Simulation summary

crystal  symmetry  method  atomic volume [A^3/atom]  expt.
Ba2HgTeO6  R-3, No. 148  r²SCAN+rVV10  15.0  -
barium silver arsenide (BaAgAs)  P4/nmm, No. 129  r²SCAN+rVV10  26.9  BaAgAs (P63/mmc): volume = 27.32 Å³/atom (diffraction)